- MoIn₁₅As₁₆ [Fmm2]: HSEsol calculated band gap 0.00 eV
- CdZn₃Se₄ [P4̄3m], silver in an interstitial position: r²SCAN volume that one added Ag atom takes up 22.9 Å³, change of the cell's net moment with one Ag atom added 0.00 μB
- FeZrCl₆ [P3̄1c]: r²SCAN+rVV10 formation energy -1.79 eV/atom
- Li₁₆Mn₇VTe₈O₄₈ [R3]: r²SCAN+U largest atomic moment 2.64 μB, magnetisation 0.34 T, lead of parallel spins over the best other order 2 meV per magnetic atom
- Ac₅Ir₂O₁₂ [C2/m]: r²SCAN largest atomic moment 0.60 μB, magnetisation 0.00 T, lead of parallel spins over the best other order -28 meV per magnetic atom
- NdPt₃Ga₂ [P6/mmm], (213̄2) face: r²SCAN surface energy 1.35 J/m2
- CoNi₇Si₈ [P1̄], nitrogen in an interstitial position: r²SCAN binding energy of one added N atom -1.74 eV, volume that one added N atom takes up 9.6 Å³, change of the cell's net moment with one N atom added 0.00 μB
- Zr₂V₃Si₄ [P2₁/c], (100) face: RPBE (remark: on (100), C next to Si, V and Zr, O to V and Zr, at a higher saddle than the lowest, with the bond at 1.78 Å) transition-state energy for splitting CO in RPBE 0.13 eV
- CaHf(BO₃)₂ [R3̄]: r²SCAN formation energy -3.20 eV/atom
- Rb₂TiTe₂Se [P1̄]: r²SCAN+rVV10 density 3.93 g/cm³, energy above competing phases 25 meV/atom, cohesive energy 3.59 eV/atom
- lithium orthotellurate [R3̄]: HSE volume 9.8 Å³/atom; vs experiment: volume = 9.69 Å³/atom (diffraction)
- BiAuO₂ [C2/c]: HSE calculated least direct gap 1.71 eV
- Hf3Te [I-4]: r²SCAN formation energy -0.40 eV/atom
- Ca₈ZrTi₇O₂₄ [I4/m]: HSE formation energy -3.26 eV/atom
- Ba₂ZnO₃ [C2/c]: HSE calculated least direct gap 4.42 eV, calculated band gap with spin-orbit coupling 4.40 eV
- sodium bismuth sulfide [R3̄m]: HSE calculated band gap 2.12 eV; vs experiment: NaBiS2 (alloy, Fm-3m): band gap = 1.4 eV (nanostructure, optical absorption)
- LaBi3Se6 [P21/m]: r²SCAN+rVV10 volume 29.2 Å³/atom
- W₃MoSe₈ [P6̄m2], carbon substitutional on selenium: the study of a defect (r²SCAN+rVV10, against HSE06's band edges) defect's formation energy in mid-gap, under the growth that favours it 2.46 eV
- ZnGaAsS [Pmn21]: r²SCAN net magnetic moment 0.00 μB/atom
- K(HF)(H₂PO₄) [P2₁/c]: r²SCAN formation energy -1.93 eV/atom
- rubidium aluminum molybdate [P3̄m1]: r²SCAN+rVV10 density-of-states mass of the electrons 9.51 mₑ, density-of-states mass of the holes 5.20 mₑ, electrons' least distance to the next band, among the states near their edge 0.00 eV, electron mass in the lightest direction 5.36 mₑ, electron mass in the heaviest direction 7.01 mₑ, distance from the electrons' edge to the other spin's 0.00 eV
- Au₂SnF₈ [C2/m]: r²SCAN net magnetic moment 0.00 μB/atom
- wurtzite GaAs [P63mc], (10-13) surface: r²SCAN+rVV10 surface energy 0.93 J/m2; vs experiment: GaAs (zinc-blende, F-43m): surface energy = 0.86 J/m² ((110) face)
- rhombohedral neodymium oxyfluoride: r²SCAN depth of the self-trapped hole's level 2.16 eV, hole self-trapping energy 0.697 eV
- Ag₂SiP₂ [I4̄2d], (111) face: r²SCAN (remark: perhaps lowered by a distortion) surface energy 0.37 J/m2
- La3IrGe2 [Pnma], neutral La vacancy, La-rich: GGA-PBEsol formation energy 3.29 eV
- Lu₂WO₆ [P2/c]: HSE calculated band gap 4.81 eV
- Fe2Pt3 [Fdd2], (100) surface: r²SCAN work function 5.08 eV
- cubic germanium telluride: rev-vdW-DF2 net magnetic moment 0.00 μB/atom
- Nd₅Te₆ [C2/m]: r²SCAN (remark: 4f moments left out) net magnetic moment 0.00 μB/atom
- Os2Zn2B [Cmcm]: r²SCAN energy of the cheapest swap of two unlike atoms -0.13 eV
- LaNi3Rh2 [Cmmm]: r²SCAN volume 15.2 Å³/atom